Simulation summary

formula  space group  system  theory  remark  result  measured
L12 FeNi₃  Pm-3m  biaxial ε∥ = +1%, (001) plane  EAM (force field)  -  volume per atom 10.5 Å³ per atom  unstrained FeNi3 (Pm-3m): volume 11.14 Å³/atom (diffraction)
Zr2CS MAX phase  P63/mmc  -  PW91  -  electronic density of states near the Fermi level (within about 0.2 eV) 0.207 states/eV per atom  -
TiPdNi2Si4  Pm  +5.4% shear strain between [001] and [010]  PBEsol  -  electronic density of states near the Fermi level (within about 0.2 eV) 0.567 states/eV per atom; elastic strain energy 5.541 meV per atom; stress in shear 2.206 GPa  -
Ba₃ZrPb₂O₉  P4/mmm  -  LDA  doubtful: it includes the strain energy of another functional's geometry  formation energy -2.55 eV atom⁻¹  -